Simulation summary

ordered In₀.₂₅Ga₀.₇₅Se₀.₇₅S₀.₂₅ (#156) by HSE06@PBE → calculated width of the largest electronic gap close to EF 1.401 eV, calculated HOMO-LUMO gap 1.401 eV
NiCoGeSi(100) (#4), 4.6 Å film by DFT-PBEsol → vacuum work function 4.78 eV
ordered W₀.₂₅Mo₀.₇₅Te₁.₂₅Se₀.₇₅ (#6) by r2SCAN+rVV10 → average distance from Te to its 3 nearest neighbors 2.718 angstrom
InGaN2 (P-4m2), Si substituting for Ga, under -2% of biaxial strain in the (001) plane, 1 in 8 by DFT-PBE → calculated width of the largest electronic gap close to EF 0.273 eV, calculated HOMO-LUMO gap 0.000 eV; vs observed: In0.5Ga0.5N (alloy, wurtzite, P63mc): band gap = 1.75 eV (film, 295 K, optical absorption)
PtRuGeSi (#4) by DFT-PBE → B0 189 GPa
CuPt-ordered Ga₀.₅Al₀.₅As by rSCAN (remark: doubtful: it includes the strain energy of another functional's geometry) → E_f -0.55 eV per atom
BiSbSeTe₂ (#160), nanosheet, 3 layers by PBE0@PBE (remark: doubtful) → ionisation energy 5.02 eV
ordered Hf₀.₅Zr₀.₅N (#123), V(N)[0] center (next to 4 Hf and 2 Zr), under +1% of biaxial strain in the (001) plane, 32-atom cell, from the pure elements by DFT-PBE (remark: doubtful: it includes the strain energy of another functional's geometry) → energy of formation 3.29 eV
NiAs, (11-20) film, about 7 Å thick by DFT-r2SCAN → average DOS within approximately ±0.2 eV of the Fermi level 0.570 states/eV per atom
TiTaAl6 (C2/m), (010) surface, 7.6 Å film by DFT-PBEsol → vacuum work function 4.42 eV
PbFCl (#59), Fᵢ[0] center, under -2% of biaxial strain in the (100) plane, 24-atom cell by HSE06@PBE → calculated width of the largest electronic gap close to EF 3.057 eV, calculated HOMO-LUMO gap 0.764 eV, total spin moment per cell 1 μB, maximum site-projected spin moment 0.260 μB; vs observed: undoped PbFCl (P4/nmm): band gap = 5.2 eV (single crystal, reflection spectroscopy)
ordered SnSe₁.₂₅S₀.₇₅ (#8), nanosheet, 1 layer by PBE+D3(BJ) → cleavage energy 0.35 J/m²
beta1-ZnNi(110), 11.5 Å film by PBE+D2 → average DOS within approximately ±0.2 eV of the Fermi level 0.441 states/eV per atom
beta-MgCl₂, S(Cl) center, under +1% of biaxial strain in the (0001) plane, 1 in 36 by rVV10 → calculated width of the largest electronic gap close to EF 3.656 eV, calculated HOMO-LUMO gap 0.803 eV; vs observed: undoped MgCl2 (R-3m): band gap = 9.2 eV
TiLuB₂O₆ (#148) by DFT-PBEsol → maximum site-projected spin moment 0.787 μB
ZnSiPAs (#160), Li(Zn) center, 1 in 7 by DFT-PBE → average DOS within approximately ±0.4 eV of the Fermi level 0.269 states/eV per atom
GaNO₄ (#82) by DFT-PBEsol → lattice parameter a 4.535 angstrom, c 6.460 angstrom, density ρ 3.693 g/cm³, mean nearest-neighbour distance 1.460 angstrom, minimum distance between any two atoms 1.378 angstrom
PdPtSi(100) (#12), 13.1 Å film by DFT-PBEsol → mean nearest-neighbour distance 2.409 angstrom, distance between the top and bottom atomic planes of the slab 11.04 angstrom, minimum distance between any two atoms 2.349 angstrom
SnVNb₂(010) (#40), 11.0 Å film by DFT-r2SCAN → average DOS within approximately ±0.2 eV of the Fermi level 0.971 states/eV per atom
VTaC2 (P4/mmm), (110) surface, 8.7 Å film by DFT-PBEsol → vacuum work function 4.01 eV
NaLiS2 (C2/m) by DFT (LDA) (remark: doubtful) → hole effective mass mh* harmonically averaged over directions 1.230 m_e
Al4AsSb3 (Cm) by DFT (LDA) → calculated band gap 0.77 eV
ordered Ta₀.₅Nb₀.₅P (#44), Si(P) center (next to 4 Nb and 2 Ta), 1 in 18 by PET-MAD-S 1.6 (machine-learned potential) → substitutional energy 1.29 eV
Pb₂TlCsF₆ (#146), V(Pb)[0] center (site 2 of 2), 30-atom cell by HSE06@PBE → calculated width of the largest electronic gap close to EF 2.500 eV, calculated HOMO-LUMO gap 2.155 eV
Hf2Ta2WC5 (Imm2) by DFT-PBEsol → density ρ 14.21 g/cm³, mean nearest-neighbour distance 2.224 angstrom, lattice parameter a 3.166 angstrom, lattice constant b 4.486 angstrom, c 15.85 angstrom, average distance from Ta to its 6 nearest neighbors 2.237 angstrom
PdTiSi₂(010) (#26), 14.3 Å film by DFT-PBEsol → average DOS within approximately ±0.2 eV of the Fermi level 0.584 states/eV per atom
ordered Hf₀.₅Zr₀.₅O₂ (#11), V(Hf)[0] center, 24-atom cell by DFT-PBEsol (remark: doubtful: the moment doesn't fit the electron count, so bands are partly filled on this k-mesh) → total spin moment per cell 2.566 μB, maximum site-projected spin moment 0.446 μB
NaCl-type InP, V(In)[0] center, 32-atom cell, In-rich by PBE+D2 (remark: doubtful: it includes the strain energy of another functional's geometry) → energy of formation 2.36 eV
hcp Cu(10-10), 10.9 Å film by WC (remark: doubtful: it includes the strain energy of another functional's geometry) → surface energy 1.69 J/m²; vs observed: Cu (Fm-3m): mean surface energy = 1.65 J/m² (solid-vapor)
CuAu-ordered GaP₀.₅As₀.₅ (#115) by SCAN → calculated width of the largest electronic gap close to EF 1.177 eV, calculated HOMO-LUMO gap 1.177 eV; vs observed: GaP0.5As0.5 (alloy, F-43m): band gap = 2.0 eV (300 K)
BiPbRh (#46) by DFT-PBEsol → calculated band gap 0.00 eV
zinc-blende ZnSe (F-43m), (110) surface, 12.0 Å film by BLYP+D3(BJ) → calculated band gap 1.80 eV; vs observed: bulk ZnSe (zincblende, F-43m): band gap = 2.67 eV